Boltzmann equation in the hybrid HSE06 run on hübnerite (MnWO₄), temperature: 300 (remark: without scattering by spins) finished: mean lattice thermal conductivity at 300 K by the Boltzmann equation in HSE06 = 4.41 W/(m K), lattice thermal conductivity in its worst direction at 300 K by the Boltzmann equation in HSE06 = 2.73 W/(m K), ratio of the best direction's lattice thermal conductivity to the worst's at 300 K by the Boltzmann equation in HSE06 = 2.35
linear response in r²SCAN run on monoclinic Y₂IrGa (P2₁/m, No. 11) finished: electron-phonon coupling λ in r2SCAN = 0.69
r²SCAN+rVV10 run on tetragonal MgGeAs₂ (I4̄2d, No. 122), (110) surface plane finished: ionization energy = 5.44 eV
r2SCAN meta-GGA run on rhombohedral PrZrN₂ (R3̄m, No. 166) finished: volume = 14.4 Å³/atom
r2SCAN meta-GGA run on LaY2Ge4 (Immm) finished: density = 6.22 g/cm³, energy above competing phases = 23 meV/atom, cohesive energy = 4.83 eV/atom, states at Fermi level = 0.39 per eV per atom
DD-r²SCANH with spin-orbit coupling run on TlYSe2 (R-3m) finished: excess of the least direct gap over the band gap by DD-r2SCANH = 0.89 eV
r2SCAN meta-GGA run on monoclinic Rb₃AlO₃ (C2/m, No. 12) finished: net moment = 0.00 μB/atom
r²SCAN's bands fitted to HSE06's (with spin-orbit coupling) run on tetragonal Mg₂SnGeP₄ (I4̄, No. 82) finished: band gap of the bands used, in HSE06 with spin-orbit coupling = 2.26 eV
r²SCAN+rVV10 run on orthorhombic Si₂Se (Cmcm, No. 63) finished: free path beyond which half of the heat is carried at 300 K by the Boltzmann equation in r2SCAN = 50.3 nm, share of the heat-carrying phonons' scattering that is by four-phonon collisions at 300 K by the Boltzmann equation in r2SCAN = 13.5 %
r²SCAN+rVV10 run on tetragonal Zn₃BeTe₄ (I4̄2m, No. 121), temperature: 300 finished: lattice thermal conductivity along c at 300 K by the Boltzmann equation in r2SCAN = 15.27 W/(m K)
r2SCAN meta-GGA run on orthorhombic HfZr₂N₄ (Pnma, No. 62), (201) surface plane finished: ionization energy = 4.98 eV
HSE06 hybrid DFT run on orthorhombic perovskite SrHfO₃ (Pnma, No. 62) finished: calculated least direct gap = 5.86 eV, density = 7.64 g/cm³, energy above competing phases = -46 meV/atom; vs experiment: density 7.6 g/cm³ (orthorhombic perovskite); SrHfO3 (Pnma): band gap 6.1 eV (film, spectroscopic ellipsometry)
r2SCAN meta-GGA run on cubic In₂Ge₂O₇ finished: bulk modulus = 227 GPa
r²SCAN+rVV10 run on NbI2Br2 (Immm) finished: volume = 32.7 Å³/atom
r2SCAN meta-GGA run on cubic ScPt₂ (Fd3̄m, No. 227) finished: bulk modulus = 197 GPa
r2SCAN meta-GGA run on orthorhombic ScFe₃Si₂ (Pmmn, No. 59), (001) surface plane finished: surface energy = 2.05 J/m2
r²SCAN0 run on monoclinic Ba₂LaTaO₆ (C2/m, No. 12) finished: energy of formation = -3.42 eV/atom
PBEsol, with HSE06's band energies run on tetragonal Ag₂BeSnS₄ (I4̄2m, No. 121) finished: acoustic phonons' share of the electrons' resistance, to the nearest 5% = 0.00 %, momentum relaxation time of electrons = 61 fs, electron mobility from full matrix elements, along the best axis = 460 cm²/(V s), size of the Seebeck coefficient with 10¹⁸ electrons per cm³, by that model = 280 μV/K, electrons' density-of-states mass on HSE06's bands = 0.24 mₑ, electron mobility in the basal plane, where the crystal is tetragonal, trigonal or hexagonal = 460 cm²/(V s)
r²SCAN+U run on monoclinic Cr₂F₅ (C2/c, No. 15) finished: largest atomic moment = 3.06 μB, magnetisation = 0.00 T, lead of parallel spins over the best other order = -9 meV per magnetic atom; vs experiment: ordered moment 3.59 μB (for Cr, 2 K, neutron powder diffraction)
r²SCAN+rVV10 run on Nb2AlB6 (P6/mmm) finished: volume = 9.0 Å³/atom
r2SCAN meta-GGA run on ZnAlSbTe (R3m) finished: calculated Kane energy of the transition across the least direct gap = 2.68 eV
r2SCAN meta-GGA run on Ca3InN (Pm-3m) finished: resistivity at 300 K of a square wire 8 nm wide in r2SCAN, with any correction for spin-orbit coupling = 31.4 μΩ cm, Drude lifetime of the electrons at 300 K in r2SCAN, with any correction for spin-orbit coupling = 12.3 fs, phonon-limited resistivity at 77 K by Ziman's formula in r2SCAN, with any correction for spin-orbit coupling = 4.98 μΩ cm, plasma energy in r2SCAN, with any correction for spin-orbit coupling = 3.81 eV, rise of the phonon-limited resistivity with temperature at 300 K = 0.359 % per K, ratio of the highest to the lowest resistivity by direction in r2SCAN, with any correction for spin-orbit coupling = 1.00
r2SCAN meta-GGA run on Y6Te2S (P21/c), (102) surface finished: work function = 3.32 eV
HSE06 hybrid DFT run on monoclinic SrAl₂O₄ (P2₁/c, No. 14) finished: calculated least direct gap = 6.16 eV, calculated band gap with spin-orbit coupling = 6.16 eV; vs experiment: SrAl2O4 (P21): band gap 6.5 eV
HSE06 hybrid DFT run on alpha-Be₃N₂ finished: calculated least direct gap = 4.57 eV; vs experiment: Be3N2 (Ia-3): band gap 3.8 eV (film, ellipsometry)
r²SCAN+D4 run on ZnAl2 (P-3m1) finished: net moment = 0.00 μB/atom
time-dependent r²SCAN run on cubic ordered Ga₀.₂₅Al₀.₇₅P (P4̄3m, No. 215) finished: main peak of electron energy loss by TDDFT = 16.6 eV
r²SCAN+rVV10 run on Hg2ZnSe3 (Imm2) finished: bulk modulus = 57 GPa
r2SCAN meta-GGA run on cubic Sc₁₁Os₄ (Fm3̄m, No. 225) finished: ratio of the second-greatest to the greatest of the three principal plasma energies = 1, share of sunlight that a flat surface absorbs = 50 %, transmittance of daylight through a film 200 nm thick = 0.00 %, plasmonic quality −ε1/ε2 at 555 nm = 0.00, reflectance at 555 nm = 48 %, contrast of the reflectance between polarisations at 555 nm = 0 points
r²SCAN+rVV10 run on orthorhombic Ba₂BiInSe₅ (Cmc2₁, No. 36) finished: lattice thermal conductivity along a at 300 K by the Boltzmann equation in r2SCAN = 2.14 W/(m K), lattice thermal conductivity along b at 300 K by the Boltzmann equation in r2SCAN = 0.72 W/(m K), lattice thermal conductivity along c at 300 K by the Boltzmann equation in r2SCAN = 0.86 W/(m K), free path beyond which half of the heat is carried at 300 K by the Boltzmann equation in r2SCAN = 18.7 nm, mean lattice thermal conductivity with one isotope of each element at 300 K by the Boltzmann equation in r2SCAN = 1.25 W/(m K), share of the heat-carrying phonons' scattering that is by four-phonon collisions at 300 K by the Boltzmann equation in r2SCAN = 8.4 %
Boltzmann equation in r²SCAN run on monoclinic Cu₂MgSiSe₃S (Cm, No. 8) finished: share of the lattice thermal conductivity that is tunnelling between modes at 300 K by the Boltzmann equation in r2SCAN = 2.28 %, ratio of the best direction's lattice thermal conductivity to the worst's at 300 K by the Boltzmann equation in r2SCAN = 1.14, lattice thermal conductivity in its worst direction at 300 K by the Boltzmann equation in r2SCAN = 4.34 W/(m K), mean width of the phonons, as a share of their frequency, at 300 K by the Boltzmann equation in r2SCAN = 2.53 %, mean lattice thermal conductivity in r2SCAN at 300 K = 4.6 W/(m K)
r²SCANh run on ilmenite NaSbO₃ finished: electronic permittivity = 2.99, lowest optical vibration at Γ = 159 cm⁻¹, highest vibration at Γ, with the longitudinal shift = 712 cm⁻¹